| Formula | Space group | System | experiment | Functional | Remark | Result |
|---|---|---|---|---|---|---|
| Co2Fe2PtNi3 | I4mm | - | - | PET-OMat-S (machine-learned potential) | - | shear modulus (Hill average) 89.48 GPa; Young's modulus (Hill average) 230.1 GPa; elastic constant C11 238.9 GPa; elastic constant C12 155.8 GPa; elastic constant C13 137.0 GPa; elastic constant C33 275.3 GPa |
| BaPdS$_2$ | Cmcm, no. 63 | biaxial ε$_∥$ = -3%, (001) plane | - | SevenNet-0 (machine-learned potential) | - | volume 25.0 Å³ per atom |
| Bi$_2$SbS$_4$ | Imma, no. 74 | - | - | BEEF-vdW | - | density of states within about 0.4 eV of the Fermi level 0.340 states/eV per atom |
| CO$_2$ | P4$_2$/mnm, no. 136 | at a pressure of 2 GPa | CO2 (Pa-3) at ambient pressure: volume = 14.82 Å³/atom (150 K, diffraction) | HSE06+D3 | - | volume 12.9 Å³ per atom |
| La$_3$Au$_2$ | P4/mbm, no. 127 | - | - | DFT (PBEsol) | without LO-TO splitting | highest zone-center phonon 111 cm⁻¹ |
| Rh$_4$Zn$_3$Bi | I4/mmm, no. 139 | - | - | optB88-vdW | - | calculated band gap 0.00 eV |
| Mn$_2$Rh$_3$Sb | P-3m1, no. 164 | - | - | vdW-DF-C09 | - | formation energy -0.18 eV per atom |
| NaHg$_2$GaS$_4$ | I-42m, no. 121 | - | - | vdW-DF3-opt2 | doubtful: it includes the strain energy of another functional's geometry | formation energy -0.61 eV per atom |
| V$_2$S$_5$ | P2$_1$/m, no. 11 | uniaxially strained by +0.5% along [010] | - | r²SCAN+D3(BJ) | - | longest distance from V to its first shell of neighbours 2.613 Å |
| BaRhCoSn2 | P4/nmm | on the lattice of BaRhIrSn2 | - | r2SCAN meta-GGA | - | mean distance to the nearest neighbour 2.852 Å; mean distance from the Co site to its 5 nearest neighbours 2.676 Å |
| SrMgTi$_2$N$_4$ | P4mm, no. 99 | - | - | MACE-MPA-0+D3(BJ) (machine-learned potential) | - | formation energy -1.30 eV per atom |
| Sc5Co4Cu | P4/mmm | - | - | r2SCAN meta-GGA | doubtful: it includes the strain energy of another functional's geometry | formation energy -0.26 eV per atom |
| Li$_2$BrI | P4/mmm, no. 123 | - | - | r2SCAN meta-GGA | doubtful | hole mass (harmonic mean over directions) 0.902 m_e |
| Na$_2$ScAsSe$_2$S$_2$ | P2/m, no. 10 | - | - | HSE06 hybrid DFT | doubtful | electron effective mass 0.27 electron masses |
| Sr$_6$AsP$_2$At$_3$ | C2/m, no. 12 | uniaxially strained by +2% along [100] | - | SCAN | doubtful | hole mass (harmonic mean over directions) 0.809 m_e |
| C10H7As3 | P-1 | - | - | r²SCAN+rVV10 | - | volume 13.0 Å³ per atom |
| RbAgC$_2$ | P4$_2$/mmc, no. 131 | - | - | DFT (PBEsol) | - | elastic constant C33 12.56 GPa; elastic constant C44 2.16 GPa; Poisson's ratio (Hill average) 0.298 |
| In$_8$N$_7$Sb | P-4m2, no. 115 | - | - | GFN1-xTB (tight binding) | - | elastic constant C44 5.70 GPa; Poisson's ratio (Hill average) 0.418; Vickers hardness (empirical estimate) 1.838 GPa; longitudinal speed of sound in a polycrystal 3.677 km/s; transverse speed of sound in a polycrystal 1.383 km/s; elastic Debye temperature 176.4 K |
| Mn3Si | Fm-3m | - | ordered moment = 1.72 μB (DO3, for Mn, B site) | r²SCAN+SOC | - | density of states within about 0.2 eV of the Fermi level 0.452 states/eV per atom; largest spin moment on one atom 1.694 μB; largest orbital moment on one atom, in size 0.016 μB |
| AlTi4W5 | P4/mmm | - | - | SevenNet-0 (machine-learned potential) | doubtful: it relaxed to a cell whose proportions differ from the given one's by over 8% | elastic constant C44 44.18 GPa; Poisson's ratio (Hill average) 0.395; longitudinal speed of sound in a polycrystal 4.640 km/s; transverse speed of sound in a polycrystal 1.937 km/s; elastic Debye temperature 260.5 K |
| C22H12S4 | P-1 | - | - | RS-DDH | - | calculated band gap 2.99 eV |
| MnAl$_6$ | Cmcm, no. 63 | uniaxially strained by -1.5% along [001] | - | r²SCAN+rVV10 | - | volume 14.8 Å³ per atom |
| InGeS$_3$ | C2/m, no. 12 | at a pressure of 1 GPa | - | r²SCAN+D3(BJ) | - | lattice constant a 12.21 Å; lattice constant b 3.614 Å; lattice constant c 9.936 Å; density 4.297 g/cm³; mean distance to the nearest neighbour 2.305 Å; shortest distance from Ge to its first shell of neighbours 2.215 Å |
| Zr$_6$W | R-3, no. 148 | - | - | PET-OMAD-S (machine-learned potential) | - | lowest optical phonon at the zone centre (negative if imaginary) 66.73 cm⁻¹ |